DFT results

Calculations on Au3Cu (Pm-3m, #221) (+0.5% biaxial strain in the (001) plane) with EAM (force field) yield an energy relative to the unstrained cell of 0.259 meV/atom and a mean in-plane stress, positive in tension of 0.520 GPa.
With PBE+U, we obtain for Ba2MnZn2F10 (C2/m, #12) a volume of 15 Å³/atom.
With r²SCAN, we obtain for Hg2Ca2AsSb (P4mm, #99) (remark: doubtful: it includes the strain energy of another functional's geometry) a formation energy of -0.6 eV/atom.
Calculations on GaAl3PSbAs2 (Amm2, #38) (+3.6% biaxial strain in the (001) plane, other dimensions held) with HSE06@PBE yield a computed band gap of 1.1 eV.
With PET-OMat-S+D3(BJ) (machine-learned potential), we obtain for rock-salt KBr (Fm-3m, #225) (remark: without LO-TO splitting) a highest zone-center phonon frequency of 116 cm-1. When KBr (Fm-3m) is measured, the highest zone-centre phonon is 115 cm⁻¹ (film, far-infrared transmission).
With SevenNet-l3i5 (machine-learned potential), we obtain for Ti2TaCo3 (P4/mmm, #123) a volume of 13 Å³/atom.
With r²SCAN, we obtain for ThGeSe (I4/mmm, #139) (-1.2% uniaxial strain along [100]) a volume of 24 Å³/atom.
Calculations on KSrCrO3 (Cmce, #64) with PBE+U yield a net magnetic moment of 0.0 μB/atom.
With r²SCAN, we obtain for TiWO5 (Pm, #6) (at 2.5 GPa) a longest distance from Ti to its first shell of neighbours of 2.109 Å and a change in volume of -1.679 %.
With LDA, we obtain for ordered AlP0.25As0.75 (R3m, #160) a lowest optical phonon at the zone centre (negative if imaginary) of 61.22 cm⁻¹.
With GGA-PBEsol, we obtain for ordered In0.5Ga1.5O3 (Cm, #8) (-1.6% biaxial strain in the (100) plane) a longest distance from Ga to its first shell of neighbours of 2.094 Å and a strain normal to the (100) plane of 0.083 %.
Calculations on ordered SnS0.75Se1.25 (Cm, #8) (+1% biaxial strain in the (100) plane) with PBE+D3(BJ) yield an energy relative to the unstrained cell of 1.811 meV/atom and a mean in-plane stress, positive in tension of 1.163 GPa.
Calculations on LaInGe (P-6m2, #187) with GGA-PBE yield a volume of 27 Å³/atom.
Calculations on VHfSSe3 (P3m1, #156) (spins alternating (10-10) planes) with LDA yield a net magnetic moment of 0.0 μB/atom.
With WC, we obtain for TiTaRu2 (P4/mmm, #123) (on the lattice of TiWRu2) a density of states within about 0.2 eV of the Fermi level of 0.770 states/eV per atom and a mean Fermi velocity of 4.210 10⁵ m/s.
Calculations on Ti3Co2NiSi3 (Amm2, #38) (+3% uniaxial strain along [100]) with GGA-PBEsol yield a longest distance from Ti to its first shell of neighbours of 3.066 Å and a mean transverse strain of -0.909 %.
With PBE+D3(BJ), we obtain for WTaS2Se2 (P3m1, #156) (on the lattice of WReS2Se2) a mean distance to the nearest neighbour of 2.460 Å and a mean distance from the Ta site to its 6 nearest neighbours of 2.497 Å.
With GW (G₀W₀@LDA), we obtain for Al3SbAs2 (P3m1, #156) (+2.25% shear strain between [11-20] and [1-100]) a computed smallest direct gap of 0.880 eV.
Calculations on AgCu2NiF7 (P-1, #2) with r²SCAN yield a largest spin moment on one atom of 1.750 μB.
Calculations on BaSrZr2O6 (P4/mmm, #123) (-1.5% biaxial strain in the (001) plane) with GGA-PBE yield a hole mass (harmonic mean over directions) of 1.211 m_e.
With GGA-PBEsol, we obtain for Ta2NbWCo12 (I4/mmm, #139) (+1.6% biaxial strain in the (001) plane) a density of states within about 0.4 eV of the Fermi level of 1.009 states/eV per atom, an energy relative to the unstrained cell of 7.901 meV/atom and a mean in-plane stress, positive in tension of 6.641 GPa.
Calculations on C14 Laves phase NbFe2 (P63/mmc) with GGA-PBE yield a density of 8.684 g/cm³, a mean distance to the nearest neighbour of 2.528 Å, a lattice constant a of 4.799 Å, a lattice constant c of 7.847 Å and a mean distance from the Nb site to its 16 nearest neighbours of 2.845 Å. When NbFe2 (P63/mmc) is measured, a = 4.83, c = 7.88 Å (C14 (MgZn2 type)).
Calculations on γ-ZrH (P42/mmc) with PET-OMAD-S (machine-learned potential) yield a lowest optical phonon at the zone centre (negative if imaginary) of 145.2 cm⁻¹.
With rigid-ion Morse (force field), we obtain for SnSi3O8 (C2) (+2% biaxial strain in the (001) plane) a volume of 15 Å³/atom.
Calculations on fcc Co (-0.75% uniaxial strain along [111]) with GGA-PBE yield a net magnetic moment of 1.7 μB/atom. Experiment gives unstrained Co (fcc, Fm-3m) a saturation moment per atom of 1.7 μB (bulk phase value).
Calculations on Ba4AlGa3Si4H4 (P3m1, #156) (on the lattice of Sr4AlGa3Si4H4) with GGA-PBEsol yield a mean distance to the nearest neighbour of 2.086 Å and a mean distance from the Ba site to its 3 nearest neighbours of 2.461 Å.
With GGA-PBE, we obtain for CaFeCoSb2 (I-4m2, #119) (remark: not the ground state) a formation energy of -0.2 eV/atom.
With GGA-PBE, we obtain for PtMg2 (Fm-3m, #225) an elastic constant C44 of 23.01 GPa, a Poisson's ratio (Hill average) of 0.336, a longitudinal speed of sound in a polycrystal of 3.990 km/s, a transverse speed of sound in a polycrystal of 1.984 km/s and an elastic Debye temperature of 241.7 K.
Calculations on ZnFe2S4 (Fd-3m, #227) with GGA-PBEsol yield a largest spin moment on one atom of 0.909 μB.
With LDA, we obtain for Y3C2Br (P-3m1, #164) (remark: doubtful) a lowest optical phonon at the zone centre (negative if imaginary) of -195.6 cm⁻¹.
Calculations on VNbO4 (Cmmm, #65) (spins alternating (110) planes) with GGA-PBEsol yield a density of states within about 0.4 eV of the Fermi level of 0.584 states/eV per atom, a largest spin moment on one atom of 1.136 μB and an energy relative to the ferromagnetic start of 27.79 meV per V atom.
With PET-OMat-S (machine-learned potential), we obtain for In4Ga2P3As3 (Cm) a volume of 26 Å³/atom.